Q: What does rVV10 give for BiGeSbSe4 (R3m, No. 160)?
A: The hole mass (harmonic mean over directions) is 0.377 m_e.

Task: estimate the HSE12s result for AlIn2NSb2 (P3m1, No. 156) (pressurized to 6 GPa).
Answer: density of states within about 0.2 eV of the Fermi level 0.102 states/eV per atom

As measured, CdS (P63mc) has a static permittivity of 8.9 (300 K).
Q: What does r2SCAN give for zinc-blende CdS (F-43m)?
A: The static dielectric constant is 9.1.

Q: What does LDA give for Ni2VSi3 (P-4m2)?
A: The density of states within about 0.4 eV of the Fermi level is 0.661 states/eV per atom.

Task: estimate the HSE06 result for Al4CuMg (C2/m, No. 12) (at the lattice parameters of MgAgAl4).
Answer: lowest optical phonon at the zone centre (negative if imaginary) 33.70 cm⁻¹

Task: estimate the r2SCAN result for Al5In2Sb7 (R3m, No. 160) (at the lattice parameters of In2Ga5Sb7).
Answer: computed smallest direct gap 0.998 eV

Q: What does MACE-MPA-0+D3(BJ) (machine-learned potential) give for Mg4SSe2Te (Pmm2, No. 25) (remark: without LO-TO splitting)?
A: The highest zone-center phonon frequency is 343 cm⁻¹.

As measured, InSe (P63/mmc) has a band gap of 1.34 eV (as the energy of the lowest free exciton, at 17 K, by optical absorption, on a single crystal).
Task: estimate the RS-DDH result for beta-InSe.
Answer: computed band gap 1.27 eV

Task: estimate the r2SCAN result for CaMg2SSe2 (Imm2, No. 44).
Answer: density 3.589 g/cm³, mean distance to the nearest neighbour 2.681 Å, lattice constant a 3.890 Å, lattice constant b 5.647 Å, lattice constant c 11.74 Å and mean distance from S to its 6 nearest neighbours 2.740 Å

Task: estimate the PBEsol result for MoRu6Ti (P4/mmm, No. 123).
Answer: density of states within about 0.2 eV of the Fermi level 1.177 states/eV per atom, shear modulus (Hill average) 145.0 GPa, Young's modulus (Hill average) 374.4 GPa, elastic constant C11 434.1 GPa, elastic constant C12 227.3 GPa and elastic constant C13 234.1 GPa

Q: What does r2SCAN give for NbO6Pb2Ti (P4/mmm, No. 123) (biaxially strained by -1% in the (001) plane)?
A: The lattice constant a is 3.962 Å, the lattice constant c is 8.059 Å, the density is 8.550 g/cm³, the mean distance to the nearest neighbour is 2.132 Å, the shortest distance from Nb to its first shell of neighbours is 1.981 Å and the longest distance from Nb to its first shell of neighbours is 2.033 Å.

Q: What does PBEsol give for NbV2 (Fd-3m, No. 227)?
A: The bulk modulus is 199 GPa.

Q: What does MACE-MPA-0 (machine-learned potential) give for Co3Zn (P-6m2)?
A: The bulk modulus is 165 GPa.

Task: estimate the EAM (force field) result for TiPtAl2 (Fm-3m).
Answer: lowest optical phonon at the zone centre (negative if imaginary) 119.4 cm⁻¹

Q: What does HSE12 give for delta-AuSn (P63/mmc) (+1% uniaxial strain along [0001], other dimensions held)?
A: The lowest optical phonon at the zone centre (negative if imaginary) is 52.33 cm⁻¹.

Q: What does PBEsol give for Ba4AsP (P4/mmm)?
A: The volume is 37.0 Å³ per atom.